Computed values

When wurtzite ZnS (+1.6% uniaxial strain parallel to [0001]) is calculated with PBEsol on HSE06 bands + SOC, the isotropic average of the electron mobility at T = 300 K is 452.3 cm2/V·s, the electron mobility along the stress direction at 300 K is 487.6 cm2/V·s, the electron mobility μ$_e$ at 300 K averaged over directions normal to the stress axis is 434.6 cm2/V·s, the hole mobility at 300 K averaged over x, y and z is 41.05 cm2/V·s, the μ$_p$ (∥ stress, 300 K) is 29.16 cm2/V·s and the mean transverse hole mobility μ$_h$ (⊥ loading axis, T = 300 K) is 46.99 cm2/V·s. In experiments on unstrained ZnS (phase not stated), the electron mobility is 0.014 m²/(V s) (293 K) and the hole mobility is 10 cm²/(V s) (single crystal, 300 K).
We ran PBEsol on HSE06 bands + SOC on zinc-blende InP (F$\bar{4}$3m, cubic) and found that its isotropic average of the electron mobility at T = 300 K is 3666 cm2/V·s, its electron mobility along the stress direction at 300 K is 3666 cm2/V·s, its electron mobility μ$_e$ at 300 K averaged over directions normal to the stress axis is 3666 cm2/V·s, its hole mobility at 300 K averaged over x, y and z is 169.7 cm2/V·s, its μ$_p$ (∥ stress, 300 K) is 169.7 cm2/V·s and its mean transverse hole mobility μ$_h$ (⊥ loading axis, T = 300 K) is 169.7 cm2/V·s. Experimentally, it has an electron mobility of 4500 cm²/(V s) (zincblende, 300 K) and a hole mobility of 200 cm²/(V s) (300 K, handbook's upper value for pure samples).
We ran PBEsol on HSE06 bands + SOC on 3C-SiC (+1.5% uniaxial strain parallel to [111]) and found that its isotropic average of the electron mobility at T = 300 K is 1930 cm2/V·s, its electron mobility along the stress direction at 300 K is 2007 cm2/V·s, its electron mobility μ$_e$ at 300 K averaged over directions normal to the stress axis is 1892 cm2/V·s, its hole mobility at 300 K averaged over x, y and z is 234.1 cm2/V·s, its μ$_p$ (∥ stress, 300 K) is 80.01 cm2/V·s and its mean transverse hole mobility μ$_h$ (⊥ loading axis, T = 300 K) is 311.2 cm2/V·s. Experimentally, unstrained SiC (3C, F-43m) has an electron mobility of 1000 cm²/(V s) (300 K, Hall mobility). Experimentally, unstrained SiC (β (cubic), F-43m) has a hole mobility of 50 cm²/(V s).
When tetragonal ScAl$_2$N$_3$ (I$\bar{4}$m2, tetragonal) (-1% uniaxial strain parallel to [110]) is calculated with PBEsol on HSE06 bands + SOC, the isotropic average of the electron mobility at T = 300 K is 451.4 cm2/V·s, the electron mobility along the stress direction at 300 K is 464.5 cm2/V·s, the electron mobility μ$_e$ at 300 K averaged over directions normal to the stress axis is 444.9 cm2/V·s, the hole mobility at 300 K averaged over x, y and z is 26.02 cm2/V·s, the μ$_p$ (∥ stress, 300 K) is 21.75 cm2/V·s and the mean transverse hole mobility μ$_h$ (⊥ loading axis, T = 300 K) is 28.16 cm2/V·s.
We ran PBEsol on HSE06 bands + SOC on cubic ZnTe (F$\bar{4}$3m, cubic) (external pressure of 1 GPa) and found that its isotropic average of the electron mobility at T = 300 K is 1474 cm2/V·s and its hole mobility at 300 K averaged over x, y and z is 185.7 cm2/V·s. Measurements on ZnTe (F-43m) find a hole mobility of 0.01 m²/(V s) (300 K, p-type). Measurements on ZnTe (zincblende, F-43m) at ambient pressure find an electron mobility of 340 cm²/(V s) (300 K).
When 2H-SnS$_2$ (-1.5% uniaxial strain parallel to [1$\bar{1}$00]) is calculated with PBEsol on HSE06 bands + SOC, the isotropic average of the electron mobility at T = 300 K is 94.50 cm2/V·s, the electron mobility along the stress direction at 300 K is 58.83 cm2/V·s, the electron mobility μ$_e$ at 300 K averaged over directions normal to the stress axis is 112.3 cm2/V·s, the hole mobility at 300 K averaged over x, y and z is 14.71 cm2/V·s, the μ$_p$ (∥ stress, 300 K) is 7.778 cm2/V·s and the mean transverse hole mobility μ$_h$ (⊥ loading axis, T = 300 K) is 18.18 cm2/V·s. Measurements on SnS2 (P-3m1) find an electron mobility of 46 cm²/(V s) (single crystal, 298 K, n-type, vapor transport, annealed 500 C in <1 atm sulfur).
When rhombohedral NaInO$_2$ (R$\bar{3}$m, rhombohedral) (under biaxial strain of +1.2% in the (0001) plane) is calculated with PBEsol on HSE06 bands + SOC, the isotropic average of the electron mobility at T = 300 K is 185.4 cm2/V·s, the average electron mobility in the strained plane at 300 K is 205.1 cm2/V·s and the out-of-plane component of the electron mobility μ$_n$ under in-plane strain (300 K) is 146.0 cm2/V·s.
When B3 BeS (-3% uniaxial strain parallel to [111]) is calculated with PBEsol on HSE06 bands + SOC, the isotropic average of the electron mobility at T = 300 K is 619.5 cm2/V·s, the electron mobility along the stress direction at 300 K is 586.2 cm2/V·s, the electron mobility μ$_e$ at 300 K averaged over directions normal to the stress axis is 636.1 cm2/V·s, the hole mobility at 300 K averaged over x, y and z is 332.5 cm2/V·s, the μ$_p$ (∥ stress, 300 K) is 669.7 cm2/V·s and the mean transverse hole mobility μ$_h$ (⊥ loading axis, T = 300 K) is 163.9 cm2/V·s.
When trigonal BaAlSiH (P3m1, trigonal) (-0.8% uniaxial strain parallel to [0001]) is calculated with PBEsol on HSE06 bands + SOC, the isotropic average of the electron mobility at T = 300 K is 129.6 cm2/V·s, the electron mobility along the stress direction at 300 K is 48.37 cm2/V·s, the electron mobility μ$_e$ at 300 K averaged over directions normal to the stress axis is 170.2 cm2/V·s, the hole mobility at 300 K averaged over x, y and z is 109.6 cm2/V·s, the μ$_p$ (∥ stress, 300 K) is 71.27 cm2/V·s and the mean transverse hole mobility μ$_h$ (⊥ loading axis, T = 300 K) is 128.7 cm2/V·s.
When tetragonal InGaN$_2$ (P$\bar{4}$m2, tetragonal) (under biaxial strain of -1% in the (110) plane) is calculated with PBEsol on HSE06 bands + SOC, the isotropic average of the electron mobility at T = 300 K is 2715 cm2/V·s, the average electron mobility in the strained plane at 300 K is 2692 cm2/V·s, the out-of-plane component of the electron mobility μ$_n$ under in-plane strain (300 K) is 2762 cm2/V·s, the hole mobility at 300 K averaged over x, y and z is 162.4 cm2/V·s, the mean in-plane hole mobility at 300 K (plane of strain) is 183.1 cm2/V·s and the mobility of holes along the normal to the strained plane at T = 300 K is 120.9 cm2/V·s.
When Janus SnSSe (under biaxial strain of +1% in the (0001) plane) is calculated with PBEsol on HSE06 bands + SOC, the isotropic average of the electron mobility at T = 300 K is 97.19 cm2/V·s, the average electron mobility in the strained plane at 300 K is 93.53 cm2/V·s, the out-of-plane component of the electron mobility μ$_n$ under in-plane strain (300 K) is 104.5 cm2/V·s, the hole mobility at 300 K averaged over x, y and z is 33.16 cm2/V·s, the mean in-plane hole mobility at 300 K (plane of strain) is 15.24 cm2/V·s and the mobility of holes along the normal to the strained plane at T = 300 K is 68.99 cm2/V·s.
When zinc-blende BeTe (+0.5% uniaxial strain parallel to [111]) is calculated with PBEsol on HSE06 bands + SOC, the isotropic average of the electron mobility at T = 300 K is 442.3 cm2/V·s, the electron mobility along the stress direction at 300 K is 460.9 cm2/V·s, the electron mobility μ$_e$ at 300 K averaged over directions normal to the stress axis is 432.9 cm2/V·s, the hole mobility at 300 K averaged over x, y and z is 646.8 cm2/V·s, the μ$_p$ (∥ stress, 300 K) is 439.6 cm2/V·s and the mean transverse hole mobility μ$_h$ (⊥ loading axis, T = 300 K) is 750.3 cm2/V·s. Experimentally, unstrained BeTe (zincblende, F-43m) has a hole mobility of 20 cm²/(V s) (298 K).
When trigonal ZnSiN$_2$ (P3m1, trigonal) is calculated with PBEsol on HSE06 bands + SOC, the isotropic average of the electron mobility at T = 300 K is 457.2 cm2/V·s, the electron mobility perpendicular to the c axis at 300 K is 485.2 cm2/V·s, the electron mobility along the c axis at 300 K is 401.0 cm2/V·s, the average electron mobility in the strained plane at 300 K is 443.1 cm2/V·s, the out-of-plane component of the electron mobility μ$_n$ under in-plane strain (300 K) is 485.2 cm2/V·s and the hole mobility at 300 K averaged over x, y and z is 28.85 cm2/V·s.
When Mg3ZnO4 (P4/mmm) is calculated with PBEsol on HSE06 bands + SOC, the isotropic average of the electron mobility at T = 300 K is 243.9 cm2/V·s, the electron mobility perpendicular to the c axis at 300 K is 251.9 cm2/V·s, the electron mobility along the c axis at 300 K is 227.9 cm2/V·s, the average electron mobility in the strained plane at 300 K is 251.9 cm2/V·s and the out-of-plane component of the electron mobility μ$_n$ under in-plane strain (300 K) is 227.9 cm2/V·s.
When zinc-blende BP (F$\bar{4}$3m, cubic) (-0.75% uniaxial strain parallel to [111]) is calculated with PBEsol on HSE06 bands + SOC, the isotropic average of the electron mobility at T = 300 K is 1295 cm2/V·s, the electron mobility along the stress direction at 300 K is 1198 cm2/V·s, the electron mobility μ$_e$ at 300 K averaged over directions normal to the stress axis is 1343 cm2/V·s, the hole mobility at 300 K averaged over x, y and z is 1883 cm2/V·s, the μ$_p$ (∥ stress, 300 K) is 4011 cm2/V·s and the mean transverse hole mobility μ$_h$ (⊥ loading axis, T = 300 K) is 819.3 cm2/V·s. In experiments on unstrained BP (F-43m), the electron mobility is 120 cm²/(V s) (300 K, drift mobility, purest material) and the hole mobility is 500 cm²/(V s) (300 K, drift mobility, purest material).
When zinc-blende AlAs (F-43m) (-0.75% biaxial strain in the (110) plane) is calculated with PBEsol on HSE06 bands + SOC, the isotropic average of the electron mobility at T = 300 K is 480.5 cm2/V·s, the average electron mobility in the strained plane at 300 K is 401.3 cm2/V·s, the out-of-plane component of the electron mobility μ$_n$ under in-plane strain (300 K) is 638.8 cm2/V·s, the hole mobility at 300 K averaged over x, y and z is 251.3 cm2/V·s, the mean in-plane hole mobility at 300 K (plane of strain) is 320.1 cm2/V·s and the mobility of holes along the normal to the strained plane at T = 300 K is 113.8 cm2/V·s. Experimentally, AlAs (F-43m) has an electron mobility of 280 cm²/(V s) (300 K, weak doping limit). Experimentally, unstrained AlAs (F-43m) has a hole mobility of 100 cm²/(V s) (approximate).
We ran PBEsol on HSE06 bands + SOC on cubic BAs (F$\bar{4}$3m, cubic) (external pressure of 4 GPa) and found that its isotropic average of the electron mobility at T = 300 K is 1404 cm2/V·s and its hole mobility at 300 K averaged over x, y and z is 2107 cm2/V·s.
When rutile SnO$_2$ is calculated with PBEsol on HSE06 bands + SOC, the isotropic average of the electron mobility at T = 300 K is 339.4 cm2/V·s, the electron mobility perpendicular to the c axis at 300 K is 290.4 cm2/V·s and the electron mobility along the c axis at 300 K is 437.4 cm2/V·s. Experimentally, it has an electron mobility of 260 cm²/(V s), an electron mobility of 250 cm²/(V s) (bulk, approximate value) and an electron mobility of 240 cm²/(V s) (single crystal, 295 K, Hall mobility, Hall effect).
When Zr2N2S (P-3m1) (-1% biaxial strain in the (0001) plane) is calculated with PBEsol on HSE06 bands + SOC, the isotropic average of the electron mobility at T = 300 K is 223.7 cm2/V·s, the average electron mobility in the strained plane at 300 K is 268.6 cm2/V·s, the out-of-plane component of the electron mobility μ$_n$ under in-plane strain (300 K) is 133.9 cm2/V·s, the hole mobility at 300 K averaged over x, y and z is 221.2 cm2/V·s, the mean in-plane hole mobility at 300 K (plane of strain) is 208.2 cm2/V·s and the mobility of holes along the normal to the strained plane at T = 300 K is 247.1 cm2/V·s.
We ran PBEsol on HSE06 bands + SOC on sphalerite ZnSe (under biaxial strain of +1% in the (111) plane) and found that its isotropic average of the electron mobility at T = 300 K is 768.1 cm2/V·s, its average electron mobility in the strained plane at 300 K is 774.5 cm2/V·s, its out-of-plane component of the electron mobility μ$_n$ under in-plane strain (300 K) is 755.5 cm2/V·s, its hole mobility at 300 K averaged over x, y and z is 87.38 cm2/V·s, its mean in-plane hole mobility at 300 K (plane of strain) is 57.05 cm2/V·s and its mobility of holes along the normal to the strained plane at T = 300 K is 148.0 cm2/V·s. As measured, ZnSe (F-43m) has a hole mobility of 28 cm²/(V s) (300 K, undoped). As measured, unstrained ZnSe (F-43m) has an electron mobility of 600 cm²/(V s) (295 K).
When tetragonal Sc$_2$GaN$_3$ (I4/mmm, tetragonal) is calculated with PBEsol on HSE06 bands + SOC, the isotropic average of the electron mobility at T = 300 K is 236.3 cm2/V·s, the electron mobility perpendicular to the c axis at 300 K is 344.3 cm2/V·s, the electron mobility along the c axis at 300 K is 20.20 cm2/V·s, the electron mobility along the stress direction at 300 K is 20.20 cm2/V·s, the electron mobility μ$_e$ at 300 K averaged over directions normal to the stress axis is 344.3 cm2/V·s and the hole mobility at 300 K averaged over x, y and z is 165.0 cm2/V·s.
When cubic InN is calculated with PBEsol on HSE06 bands + SOC, the isotropic average of the electron mobility at T = 300 K is 10420 cm2/V·s. In the lab, it shows an electron mobility of 220 cm²/(V s) (zincblende, 300 K).
We ran PBEsol on HSE06 bands + SOC on AlBN2 (P-4m2) and found that its isotropic average of the electron mobility at T = 300 K is 658.8 cm2/V·s, its electron mobility perpendicular to the c axis at 300 K is 771.9 cm2/V·s, its electron mobility along the c axis at 300 K is 432.7 cm2/V·s, its hole mobility at 300 K averaged over x, y and z is 91.36 cm2/V·s, its hole mobility within the (001) plane at 300 K is 104.7 cm2/V·s and its c-axis hole mobility at 300 K is 64.62 cm2/V·s.
We ran PBEsol on HSE06 bands + SOC on rhombohedral ScYN$_2$ (R3m, rhombohedral) and found that its isotropic average of the electron mobility at T = 300 K is 24.05 cm2/V·s, its electron mobility perpendicular to the c axis at 300 K is 23.49 cm2/V·s, its electron mobility along the c axis at 300 K is 25.19 cm2/V·s, its hole mobility at 300 K averaged over x, y and z is 13.78 cm2/V·s, its hole mobility within the (001) plane at 300 K is 13.01 cm2/V·s and its c-axis hole mobility at 300 K is 15.30 cm2/V·s.
When rock-salt SrTe is calculated with PBEsol on HSE06 bands + SOC, the isotropic average of the electron mobility at T = 300 K is 70.92 cm2/V·s, the average electron mobility in the strained plane at 300 K is 70.92 cm2/V·s, the out-of-plane component of the electron mobility μ$_n$ under in-plane strain (300 K) is 70.92 cm2/V·s, the hole mobility at 300 K averaged over x, y and z is 52.57 cm2/V·s, the mean in-plane hole mobility at 300 K (plane of strain) is 52.57 cm2/V·s and the mobility of holes along the normal to the strained plane at T = 300 K is 52.57 cm2/V·s.
When β-H$_2$CdO$_2$ (under biaxial strain of +1% in the (0001) plane) is calculated with PBEsol on HSE06 bands + SOC, the isotropic average of the electron mobility at T = 300 K is 108.9 cm2/V·s, the average electron mobility in the strained plane at 300 K is 124.2 cm2/V·s and the out-of-plane component of the electron mobility μ$_n$ under in-plane strain (300 K) is 78.31 cm2/V·s.
We ran PBEsol on HSE06 bands + SOC on trigonal In$_2$AlN$_3$ (P$\bar{3}$m1, trigonal) and found that its isotropic average of the electron mobility at T = 300 K is 1335 cm2/V·s, its electron mobility perpendicular to the c axis at 300 K is 1289 cm2/V·s, its electron mobility along the c axis at 300 K is 1426 cm2/V·s, its hole mobility at 300 K averaged over x, y and z is 71.45 cm2/V·s, its hole mobility within the (001) plane at 300 K is 52.61 cm2/V·s and its c-axis hole mobility at 300 K is 109.2 cm2/V·s.
We ran PBEsol on HSE06 bands + SOC on orthorhombic HAlO$_2$ (Pmn2$_1$, orthorhombic) (under biaxial strain of +3% in the (001) plane) and found that its isotropic average of the electron mobility at T = 300 K is 205.6 cm2/V·s, its average electron mobility in the strained plane at 300 K is 216.2 cm2/V·s and its out-of-plane component of the electron mobility μ$_n$ under in-plane strain (300 K) is 184.6 cm2/V·s.
We ran PBEsol on HSE06 bands + SOC on orthorhombic InAlPAs (Pmm2, orthorhombic) (under biaxial strain of -0.5% in the (001) plane) and found that its isotropic average of the electron mobility at T = 300 K is 372.4 cm2/V·s, its average electron mobility in the strained plane at 300 K is 306.2 cm2/V·s, its out-of-plane component of the electron mobility μ$_n$ under in-plane strain (300 K) is 504.7 cm2/V·s, its hole mobility at 300 K averaged over x, y and z is 277.8 cm2/V·s, its mean in-plane hole mobility at 300 K (plane of strain) is 316.0 cm2/V·s and its mobility of holes along the normal to the strained plane at T = 300 K is 201.2 cm2/V·s.
When rhombohedral MgGeN$_2$ (R$\bar{3}$m, rhombohedral) (+0.8% uniaxial strain parallel to [0001]) is calculated with PBEsol on HSE06 bands + SOC, the isotropic average of the electron mobility at T = 300 K is 404.8 cm2/V·s, the electron mobility along the stress direction at 300 K is 317.8 cm2/V·s, the electron mobility μ$_e$ at 300 K averaged over directions normal to the stress axis is 448.3 cm2/V·s, the hole mobility at 300 K averaged over x, y and z is 71.11 cm2/V·s, the μ$_p$ (∥ stress, 300 K) is 17.74 cm2/V·s and the mean transverse hole mobility μ$_h$ (⊥ loading axis, T = 300 K) is 97.79 cm2/V·s.
We ran PBEsol on HSE06 bands + SOC on tetragonal Al$_2$PAs (P$\bar{4}$m2, tetragonal) (under biaxial strain of +3% in the (001) plane) (remark: doubtful) and found that its isotropic average of the electron mobility at T = 300 K is 426.7 cm2/V·s, its average electron mobility in the strained plane at 300 K is 526.2 cm2/V·s, its out-of-plane component of the electron mobility μ$_n$ under in-plane strain (300 K) is 227.8 cm2/V·s, its hole mobility at 300 K averaged over x, y and z is 338.0 cm2/V·s and its mobility of holes along the normal to the strained plane at T = 300 K is 492.6 cm2/V·s.
When MgZnSSe (P3m1) (-0.5% biaxial strain in the (0001) plane) is calculated with PBEsol on HSE06 bands + SOC, the isotropic average of the electron mobility at T = 300 K is 313.6 cm2/V·s, the average electron mobility in the strained plane at 300 K is 318.6 cm2/V·s, the out-of-plane component of the electron mobility μ$_n$ under in-plane strain (300 K) is 303.8 cm2/V·s, the hole mobility at 300 K averaged over x, y and z is 23.48 cm2/V·s, the mean in-plane hole mobility at 300 K (plane of strain) is 32.48 cm2/V·s and the mobility of holes along the normal to the strained plane at T = 300 K is 5.468 cm2/V·s.